Calculated properties

* cubic AlMn2Nb in Fm-3m, no. 225: PBEsol (remark: without LO-TO splitting) highest phonon wavenumber at q = 0 (without LO–TO splitting) 348 cm⁻¹
* hexagonal-diamond Ge in P6_3/mmc, no. 194, pressurized to 1.5 GPa: PET-MAD-S 1.6 (machine-learned potential) (remark: without LO-TO splitting) highest phonon wavenumber at q = 0 (without LO–TO splitting) 298 cm⁻¹ [experiment: Ge (4-layer polytype, P63/mmc) at ambient pressure: highest zone-centre phonon = 299 cm⁻¹ (powder, Raman)]
* monoclinic Ge3C5 in Cm, no. 8: GFN1-xTB (tight binding) (remark: without LO-TO splitting) highest phonon wavenumber at q = 0 (without LO–TO splitting) 1470 cm⁻¹
* trigonal ordered Cd0.5Hg0.5S0.5Te0.5 in P3m1, no. 156: Stillinger-Weber (force field) (remark: without LO-TO splitting) highest phonon wavenumber at q = 0 (without LO–TO splitting) 328 cm⁻¹